Calculations on monoclinic La2MnGaO6 in #14 with r²SCAN+U yield a K/G of 2.02, a longitudinal sound velocity of 6.25 km s⁻¹, a shear-wave speed c_s of 3.41 km s⁻¹, an average sound velocity of 3.80 km s⁻¹, a Debye temperature of 493 K and a theoretical minimum κ_L of 1.4 W/(m·K). Calculations on triclinic Fe3Cr2Ti(PO4)6 in #1 with r²SCAN+U yield a K/G of 2.96, a longitudinal sound velocity of 7.67 km s⁻¹, a shear-wave speed c_s of 3.70 km s⁻¹, an average sound velocity of 4.16 km s⁻¹, a Debye temperature of 541 K and a theoretical minimum κ_L of 1.6 W/(m·K). With DFT (r2SCAN), we obtain for monoclinic Cu2Au8In in #12 (remark: metallic, and in good metals electrons carry most of the heat) a K/G of 6.42, a longitudinal sound velocity of 3.22 km s⁻¹, a shear-wave speed c_s of 1.16 km s⁻¹, an average sound velocity of 1.31 km s⁻¹, a Debye temperature of 153 K and a theoretical minimum κ_L of 0.47 W/(m·K). With DFT (r2SCAN), we obtain for tetragonal La2CoGa4Sn2 in #139 (remark: metallic, and in good metals electrons carry most of the heat) a K/G of 1.94, a longitudinal sound velocity of 4.02 km s⁻¹, a shear-wave speed c_s of 2.22 km s⁻¹, an average sound velocity of 2.48 km s⁻¹, a Debye temperature of 265 K and a theoretical minimum κ_L of 0.61 W/(m·K). With DFT (r2SCAN), we obtain for monoclinic IrPdB in #11 (remark: metallic, and in good metals electrons carry most of the heat) a K/G of 3.85, a longitudinal sound velocity of 4.60 km s⁻¹, a shear-wave speed c_s of 2.02 km s⁻¹, an average sound velocity of 2.28 km s⁻¹, a Debye temperature of 293 K and a theoretical minimum κ_L of 0.89 W/(m·K). With r²SCAN+rVV10, we obtain for monoclinic K2Sc2NpSe6 in #12 a K/G of 1.65, a longitudinal sound velocity of 3.73 km s⁻¹, a shear-wave speed c_s of 2.16 km s⁻¹, an average sound velocity of 2.39 km s⁻¹, a Debye temperature of 232 K and a theoretical minimum κ_L of 0.48 W/(m·K). Calculations on tetragonal Rh4AsP in #123 with DFT (r2SCAN) (remark: metallic, and in good metals electrons carry most of the heat) yield a K/G of 2.74, a longitudinal sound velocity of 5.87 km s⁻¹, a shear-wave speed c_s of 2.90 km s⁻¹, an average sound velocity of 3.26 km s⁻¹, a Debye temperature of 397 K and a theoretical minimum κ_L of 1.1 W/(m·K). Calculations on tetragonal Pt4Cu3Zn in #139 with DFT (r2SCAN) (remark: metallic, and in good metals electrons carry most of the heat) yield a K/G of 3.06, a longitudinal sound velocity of 4.37 km s⁻¹, a shear-wave speed c_s of 2.09 km s⁻¹, an average sound velocity of 2.35 km s⁻¹, a Debye temperature of 292 K and a theoretical minimum κ_L of 0.83 W/(m·K). With DFT (r2SCAN), we obtain for tetragonal Ti2V2Ru in #139 (remark: metallic, and in good metals electrons carry most of the heat) a K/G of 1.83, a longitudinal sound velocity of 6.18 km s⁻¹, a shear-wave speed c_s of 3.48 km s⁻¹, an average sound velocity of 3.87 km s⁻¹, a Debye temperature of 469 K and a theoretical minimum κ_L of 1.2 W/(m·K). Calculations on monoclinic MnZrO4 in #13 with r²SCAN+U yield a K/G of 1.98, a longitudinal sound velocity of 7.66 km s⁻¹, a shear-wave speed c_s of 4.21 km s⁻¹, an average sound velocity of 4.69 km s⁻¹, a Debye temperature of 641 K and a theoretical minimum κ_L of 1.9 W/(m·K). With DFT (r2SCAN), we obtain for rhombohedral caesium hexafluorobromate in #148 a K/G of 2.29, a longitudinal sound velocity of 2.42 km s⁻¹, a shear-wave speed c_s of 1.27 km s⁻¹, an average sound velocity of 1.42 km s⁻¹, a Debye temperature of 161 K and a theoretical minimum κ_L of 0.40 W/(m·K). With DFT (r2SCAN), we obtain for monoclinic Ca3In2Si4 in #12 (remark: metallic, and in good metals electrons carry most of the heat) a K/G of 2.01, a longitudinal sound velocity of 4.86 km s⁻¹, a shear-wave speed c_s of 2.66 km s⁻¹, an average sound velocity of 2.96 km s⁻¹, a Debye temperature of 309 K and a theoretical minimum κ_L of 0.69 W/(m·K). With DFT (r2SCAN), we obtain for triclinic Sr6V9O2S22 in #2 a K/G of 2.35, a longitudinal sound velocity of 4.76 km s⁻¹, a shear-wave speed c_s of 2.48 km s⁻¹, an average sound velocity of 2.77 km s⁻¹, a Debye temperature of 301 K and a theoretical minimum κ_L of 0.72 W/(m·K). With DFT (r2SCAN), we obtain for cubic YbCu4Ag in #216 (remark: metallic, and in good metals electrons carry most of the heat) a K/G of 2.75, a longitudinal sound velocity of 4.03 km s⁻¹, a shear-wave speed c_s of 2.00 km s⁻¹, an average sound velocity of 2.24 km s⁻¹, a Debye temperature of 272 K and a theoretical minimum κ_L of 0.74 W/(m·K). As measured, it has a Debye temperature of 245 K (polycrystal, calorimetric, relaxation calorimetry). With DFT (r2SCAN), we obtain for monoclinic Au2O2(SO4) in #7 a K/G of 1.80, a longitudinal sound velocity of 3.36 km s⁻¹, a shear-wave speed c_s of 1.90 km s⁻¹, an average sound velocity of 2.11 km s⁻¹, a Debye temperature of 264 K and a theoretical minimum κ_L of 0.70 W/(m·K). Calculations on Mn4GaSe8 in F-43m with DFT (r2SCAN) (remark: metallic, and in good metals electrons carry most of the heat) yield a K/G of 2.07, a longitudinal sound velocity of 3.97 km s⁻¹, a shear-wave speed c_s of 2.15 km s⁻¹, an average sound velocity of 2.40 km s⁻¹, a Debye temperature of 255 K and a theoretical minimum κ_L of 0.58 W/(m·K). With r²SCAN+U, we obtain for triclinic Ba2CaYCo8O14 in #1 a K/G of 3.22, a longitudinal sound velocity of 5.59 km s⁻¹, a shear-wave speed c_s of 2.62 km s⁻¹, an average sound velocity of 2.95 km s⁻¹, a Debye temperature of 368 K and a theoretical minimum κ_L of 1.1 W/(m·K). With DFT (r2SCAN), we obtain for orthorhombic TaVCo in #38 (remark: metallic, and in good metals electrons carry most of the heat) a K/G of 2.49, a longitudinal sound velocity of 5.24 km s⁻¹, a shear-wave speed c_s of 2.68 km s⁻¹, an average sound velocity of 3.00 km s⁻¹, a Debye temperature of 372 K and a theoretical minimum κ_L of 1.0 W/(m·K). Calculations on hexagonal BaGaAl in #187 with DFT (r2SCAN) (remark: metallic, and in good metals electrons carry most of the heat) yield a K/G of 1.42, a longitudinal sound velocity of 4.23 km s⁻¹, a shear-wave speed c_s of 2.55 km s⁻¹, an average sound velocity of 2.82 km s⁻¹, a Debye temperature of 270 K and a theoretical minimum κ_L of 0.54 W/(m·K). Calculations on Ba2SiSe2S2 in P21/m with r²SCAN+rVV10 yield a K/G of 1.99, a longitudinal sound velocity of 3.47 km s⁻¹, a shear-wave speed c_s of 1.90 km s⁻¹, an average sound velocity of 2.12 km s⁻¹, a Debye temperature of 208 K and a theoretical minimum κ_L of 0.44 W/(m·K). With DFT (r2SCAN), we obtain for hexagonal HfFe6Ge4Si2 in #191 (remark: metallic, and in good metals electrons carry most of the heat) a K/G of 1.58, a longitudinal sound velocity of 5.86 km s⁻¹, a shear-wave speed c_s of 3.43 km s⁻¹, an average sound velocity of 3.81 km s⁻¹, a Debye temperature of 478 K and a theoretical minimum κ_L of 1.3 W/(m·K). With DFT (r2SCAN), we obtain for YNi2RhB in P4/mmm (remark: metallic, and in good metals electrons carry most of the heat) a K/G of 4.91, a longitudinal sound velocity of 5.20 km s⁻¹, a shear-wave speed c_s of 2.08 km s⁻¹, an average sound velocity of 2.36 km s⁻¹, a Debye temperature of 296 K and a theoretical minimum κ_L of 0.92 W/(m·K). Calculations on PrAgPb in P63mc with DFT (r2SCAN) (remark: metallic, and in good metals electrons carry most of the heat) yield a K/G of 1.78, a longitudinal sound velocity of 3.50 km s⁻¹, a shear-wave speed c_s of 1.98 km s⁻¹, an average sound velocity of 2.20 km s⁻¹, a Debye temperature of 219 K and a theoretical minimum κ_L of 0.46 W/(m·K). With DFT (r2SCAN), we obtain for orthorhombic MnCoB in #51 (remark: metallic, and in good metals electrons carry most of the heat) a K/G of 1.49, a longitudinal sound velocity of 7.75 km s⁻¹, a shear-wave speed c_s of 4.61 km s⁻¹, an average sound velocity of 5.10 km s⁻¹, a Debye temperature of 723 K and a theoretical minimum κ_L of 2.1 W/(m·K). Calculations on rhombohedral BiGa3(BO3)4 in #155 with DFT (r2SCAN) yield a K/G of 2.68, a longitudinal sound velocity of 7.19 km s⁻¹, a shear-wave speed c_s of 3.59 km s⁻¹, an average sound velocity of 4.03 km s⁻¹, a Debye temperature of 561 K and a theoretical minimum κ_L of 1.8 W/(m·K). With DFT (r2SCAN), we obtain for cubic Ca2ZnSn in #225 (remark: metallic, and in good metals electrons carry most of the heat) a K/G of 1.26, a longitudinal sound velocity of 4.38 km s⁻¹, a shear-wave speed c_s of 2.72 km s⁻¹, an average sound velocity of 3.00 km s⁻¹, a Debye temperature of 300 K and a theoretical minimum κ_L of 0.61 W/(m·K). Calculations on hexagonal lead(II) telluride in #194 with r²SCAN+rVV10 yield a K/G of 1.97, a longitudinal sound velocity of 3.02 km s⁻¹, a shear-wave speed c_s of 1.66 km s⁻¹, an average sound velocity of 1.85 km s⁻¹, a Debye temperature of 169 K and a theoretical minimum κ_L of 0.33 W/(m·K). As measured, PbTe (Fm-3m) has a mean speed of sound of 1.87 km/s (polycrystal, pulse-echo ultrasound). As measured, PbTe (NaCl type, Fm-3m) has a longitudinal speed of sound of 2900 m/s, or 2.9 km/s. As measured, PbTe (cubic, Fm-3m) has a Debye temperature of 125 K (single crystal). As measured, PbTe (rock-salt, Fm-3m) has a transverse speed of sound of 1610 m/s, or 1.61 km/s (ultrasonic). With DFT (r2SCAN), we obtain for orthorhombic Y2AlSi in #38 (remark: metallic, and in good metals electrons carry most of the heat) a K/G of 1.38, a longitudinal sound velocity of 6.13 km s⁻¹, a shear-wave speed c_s of 3.72 km s⁻¹, an average sound velocity of 4.11 km s⁻¹, a Debye temperature of 427 K and a theoretical minimum κ_L of 0.92 W/(m·K). With DFT (r2SCAN), we obtain for tetragonal LaPd2GeSb in #129 (remark: metallic, and in good metals electrons carry most of the heat) a K/G of 3.01, a longitudinal sound velocity of 4.29 km s⁻¹, a shear-wave speed c_s of 2.06 km s⁻¹, an average sound velocity of 2.32 km s⁻¹, a Debye temperature of 250 K and a theoretical minimum κ_L of 0.61 W/(m·K). With DFT (r2SCAN), we obtain for monoclinic CoRuSb4 in #10 a K/G of 1.40, a longitudinal sound velocity of 5.09 km s⁻¹, a shear-wave speed c_s of 3.08 km s⁻¹, an average sound velocity of 3.40 km s⁻¹, a Debye temperature of 369 K and a theoretical minimum κ_L of 0.83 W/(m·K). Calculations on V5Ru6Ge in P2/m with DFT (r2SCAN) (remark: metallic, and in good metals electrons carry most of the heat) yield a K/G of 2.43, a longitudinal sound velocity of 6.46 km s⁻¹, a shear-wave speed c_s of 3.33 km s⁻¹, an average sound velocity of 3.73 km s⁻¹, a Debye temperature of 467 K and a theoretical minimum κ_L of 1.3 W/(m·K). Calculations on rhombohedral Pb3Sb2Te2S4 in #166 with r²SCAN+rVV10 yield a K/G of 1.62, a longitudinal sound velocity of 3.30 km s⁻¹, a shear-wave speed c_s of 1.92 km s⁻¹, an average sound velocity of 2.13 km s⁻¹, a Debye temperature of 209 K and a theoretical minimum κ_L of 0.43 W/(m·K).